DFT results

Calculations on the ZrSiS (100) surface (P4/nmm, tetragonal) (8.9 Å slab) with r2SCAN meta-GGA yield a workfunction of 4.54 eV.
With GFN1-xTB (tight binding), we obtain for Ga substituting for Si (site 1 of 3) in Ge4Si3C (R3m) (1 in 12) an average DOS within approximately ±0.4 eV of the Fermi level of 0.217 states/eV per atom.
Calculations on the (010) face of VW₂Si₆ (vanadium tungsten silicide) (Immm, orthorhombic) (7.8 Å slab) with GGA-PBEsol yield a workfunction of 4.39 eV.
Calculations on P incorporated on the Se sublattice (P_Se) in ReMoS₃Se (P3m1, trigonal) ((0001)-oriented, in-plane biaxial strain of -3%, 1 of 4 sites doped) with PBE+D3(BJ) yield an average DOS within approximately ±0.4 eV of the Fermi level of 0.230 states/eV per atom.
Calculations on the (11-20) face of GdInN₂ (gadolinium indium nitride) (R-3m, rhombohedral) (5.2 Å slab) with HSE06+D3(BJ) yield a highest spin moment of any atom of 6.880 Bohr magnetons.
Calculations on PdTeSe (P3m1, trigonal) with GGA-PBEsol yield a unit-cell edge length a of 3.905 Å and a unit cell dimension c of 4.879 Å.
With PET-OMat-S+D3(BJ) (machine-learned potential), we obtain for a neutral Se-on-W antisite (next to 6 Se) in W2Mo2SSe7 (P3m1) (36-atom cell, from the pure elements) a formation energy of 4.33 eV.
Calculations on Mo₂Ti₂CN (I-4m2, tetragonal) with GGA-PBE (remark: without LO-TO splitting) yield a highest-frequency Γ mode without LO–TO splitting of 734 cm-1.
Experiment gives Sb2Se2Te (R3m) a volume of 28.79 Å³/atom (diffraction). Calculations on Sb₂Se₂Te (R3m, rhombohedral) with rev-vdW-DF2 yield a volume per atom of 28.8 A^3/atom.
With GGA-PBEsol, we obtain for the (001) surface of LaTiGe2 (Cmcm) (10.4 Å film) an average DOS within approximately ±0.2 eV of the Fermi level of 1.040 states/eV per atom.
Calculations on Cd2HgSeTe2 (Imm2) with PBE0 yield a theoretical band-gap energy of 1.46 eV.
Calculations on the (001) face of CaMgSi (calcium magnesium silicide) (Pnma, orthorhombic) (4.1 Å slab) with GGA-PBE yield a valence band maximum below the vacuum level of 2.69 eV.
With GGA-PBE, we obtain for Sb incorporated on the Te sublattice (Sb_Te) (site 2 of 3) in Zn₃Be₂Se₂Te₃ (Cm, monoclinic) (1-in-9 replacement) (remark: doubtful: the moment doesn't fit the electron count, so bands are partly filled on this k-mesh) a cell spin magnetic moment of 0.556 Bohr magnetons and a highest spin moment of any atom of 0.073 Bohr magnetons.
With r2SCAN+rVV10, we obtain for a neutral H interstitial (Hᵢ) in MoTaSe₂Te₂ (P3m1, trigonal) (24-atom host supercell) an average DOS within approximately ±0.4 eV of the Fermi level of 0.264 states/eV per atom.
Calculations on the (11-20) surface of NbSiC2 (R3m) (9.6 Å film) with GGA-PBE (remark: doubtful: it includes the strain energy of another functional's geometry) yield a γ_surf of 1.64 J/m2.
In experiments on HfN (Fm-3m), the work function is 3.7 eV. With r2SCAN+SOC, we obtain for the δ-HfN (001) surface (13.5 Å slab) a workfunction of 2.13 eV.